| crystal | space group | case | functional | remark | result | experiment |
|---|---|---|---|---|---|---|
| ferroelectric sodium nitrite | - | - | LDA | - | volume 12.0 Å³ per atom | volume = 13.83 Å³/atom (diffraction) |
| Mo2P4TaW | Cm | -2% isotropic strain within the (100) plane | PBE | - | volume 14.5 Å³ per atom | - |
| HfN6Ti2Zr3 | Cm | +1% (001) biaxial strain, out-of-plane dimension fixed | PBEsol | - | density of states within about 0.4 eV of the Fermi level 0.384 states/eV per atom; energy relative to the unstrained cell 4.390 meV/atom; mean in-plane stress, positive in tension 6.190 GPa | - |
| Mg2Ni | P6222 | at p = 20 GPa | PBE | - | lattice constant a 4.860 Å; lattice constant c 12.35 Å; density 4.231 g/cm³; mean distance to the nearest neighbour 2.481 Å; shortest distance from Ni to another atom 2.430 Å | Mg2Ni (Mg2Ni type, P6222) at ambient pressure: density = 3.46 g/cm³ |
| hexagonal GdH3O3 | - | -1% isotropic strain within the (0001) plane | PBE | - | largest spin moment on one atom 6.792 μB; energy relative to the unstrained cell 0.854 meV/atom; mean in-plane stress, positive in tension -1.040 GPa | - |
| N2TiW | R-3m | at p = 3 GPa | PBE | - | volume 9.8 Å³ per atom | - |
| Hf4Se4TeS3 | - | sheet | PBEsol | - | mean distance to the nearest neighbour 2.593 Å; height between the outermost atoms 3.491 Å; lattice constant a 7.368 Å; mean distance from the Hf site to its 6 nearest neighbours 2.633 Å | - |
| O6PbSrTi2 | Pmm2 | at p = 16 GPa | optB88-vdW | doubtful | volume 11.4 Å³ per atom | - |